{"formula": "YCu2", "sg": "Imma", "xc": "revTPSS", "single-crystal elastic constant C33 [GPa]": 135, "single-crystal elastic constant C44 [GPa]": 16.3, "single-crystal elastic constant C66 [GPa]": 15.6}
{"formula": "PtAs2", "sg": "Pa-3", "xc": "AM05", "single-crystal elastic constant C33 [GPa]": 325, "single-crystal elastic constant C44 [GPa]": 74.3, "single-crystal elastic constant C66 [GPa]": 74.3}
{"formula": "dhcp La", "sg": "P63/mmc, no. 194", "xc": "BLYP", "single-crystal elastic constant C33 [GPa]": 46.5, "single-crystal elastic constant C44 [GPa]": 12.5, "single-crystal elastic constant C66 [GPa]": 13.5}
{"formula": "orthorhombic LaGaO3", "xc": "RPBE", "single-crystal elastic constant C33 [GPa]": 262, "single-crystal elastic constant C44 [GPa]": 81.0, "single-crystal elastic constant C66 [GPa]": 91.8}
{"formula": "gamma′-Ni3Al", "sg": "Pm-3m, no. 221", "xc": "rev-vdW-DF2", "single-crystal elastic constant C33 [GPa]": 256, "single-crystal elastic constant C44 [GPa]": 132, "single-crystal elastic constant C66 [GPa]": 132, "expt.": "C44 125.8 GPa (cubic L12, single crystal)"}
{"formula": "fcc Au", "xc": "SCAN", "single-crystal elastic constant C33 [GPa]": 179, "single-crystal elastic constant C44 [GPa]": 22.1, "single-crystal elastic constant C66 [GPa]": 22.1, "expt.": "C44 42 GPa (fcc, 298 K)"}
{"formula": "neodymium boride (NdB6)", "sg": "Pm-3m, no. 221", "xc": "BLYP", "single-crystal elastic constant C33 [GPa]": 437, "single-crystal elastic constant C44 [GPa]": 66.9, "single-crystal elastic constant C66 [GPa]": 66.9, "expt.": "C44 59 GPa (single crystal, 200 K, ultrasonic)"}
{"formula": "cubic Laves phase CaAl2", "xc": "PBE", "single-crystal elastic constant C33 [GPa]": 111, "single-crystal elastic constant C44 [GPa]": 40.1, "single-crystal elastic constant C66 [GPa]": 40.1}
{"formula": "niobium selenide (NbSe3)", "sg": "P21/m, no. 11", "xc": "BEEF-vdW", "single-crystal elastic constant C33 [GPa]": 61.7, "single-crystal elastic constant C44 [GPa]": 26.6, "single-crystal elastic constant C66 [GPa]": 8.6}
{"formula": "portlandite (Ca(OH)2)", "xc": "r2SCAN0", "single-crystal elastic constant C33 [GPa]": 41.8, "single-crystal elastic constant C44 [GPa]": 11.8, "single-crystal elastic constant C66 [GPa]": 38.1, "expt.": "C33 32.6 GPa (portlandite), C44 11.4 GPa (single crystal, Brillouin scattering), C66 35 GPa (portlandite, single crystal, Brillouin spectroscopy)"}
{"formula": "beta-brass (CuZn)", "xc": "MS2", "single-crystal elastic constant C33 [GPa]": 149, "single-crystal elastic constant C44 [GPa]": 98.9, "single-crystal elastic constant C66 [GPa]": 98.9, "expt.": "C44 82.4 GPa (experiment)"}
{"formula": "phenakite (Be2SiO4)", "xc": "HSEsol", "single-crystal elastic constant C33 [GPa]": 411, "single-crystal elastic constant C44 [GPa]": 90.8, "single-crystal elastic constant C66 [GPa]": 97.2, "expt.": "C33 391 GPa (phenacite, single crystal, 298 K), C44 91.4 GPa (phenacite, single crystal, 298 K)"}